formula	symmetry	system	experiment	method	result
HgB3O5	P-1	-	-	r2SCAN meta-GGA	heat of formation -2.2 eV atom⁻¹
ordered CoSb0.75As2.25	R3	-	-	DFT (PBE)	volumetric mass density 6.93 g/cm³; cohesive energy (E_coh) 3.67 eV atom⁻¹; DOS at EF 0.00 per eV per atom
barium palladium oxide (BaPdO2)	Cmcm	-	-	r2SCANh	computed lowest direct bandgap 2.23 eV; volumetric mass density 6.52 g/cm³
magnesium platinum oxide (MgPt2O4)	I4_1	-	-	r2SCAN meta-GGA	volumetric mass density 9.98 g/cm³; ΔE vs. competing phases 75 meV/atom; cohesive energy (E_coh) 4.73 eV atom⁻¹
intermetallic ZrTa2ReOs2	P4/mmm	ion: Cu, by: interstitial, directions: 1	-	a learned potential (on structures that it relaxed and DFT didn't)	Cu interstitial migration barrier (MLIP) 0.23 eV
calcium thorium osmium phosphide (CaThOs4P4)	P4/mmm	-	-	r2SCAN meta-GGA	mean atomic volume 17 A^3/atom
niobium rhenium telluride (NbReTe)	F-43m	-	-	r2SCAN meta-GGA	volumetric mass density 11.14 g/cm³; ΔE vs. competing phases 413 meV/atom; cohesive energy (E_coh) 5.41 eV atom⁻¹
half-Heusler LiMgSb	F-43m	-	-	r2SCANh	magnetic moment 0.0 μB/atom
intermetallic LiCuZnGa	F-43m	-	-	r2SCAN meta-GGA	volumetric mass density 6.58 g/cm³; cohesive energy (E_coh) 2.66 eV atom⁻¹; DOS at EF 0.214 per eV per atom
intermetallic Pd2Ga	Pnma	-	formation enthalpy = -193 kJ/mol (give or take 0.021, by high-temperature direct synthesis calorimetry)	r2SCAN meta-GGA	heat of formation -0.6 eV atom⁻¹
intermetallic NaPt6Zn4In	Cmmm	-	-	r2SCAN meta-GGA	B0 163 GPa
potassium technetium bromide (K2TcBr6)	P2_1/c	-	-	r2SCAN+rVV10	heat of formation -1.3 eV atom⁻¹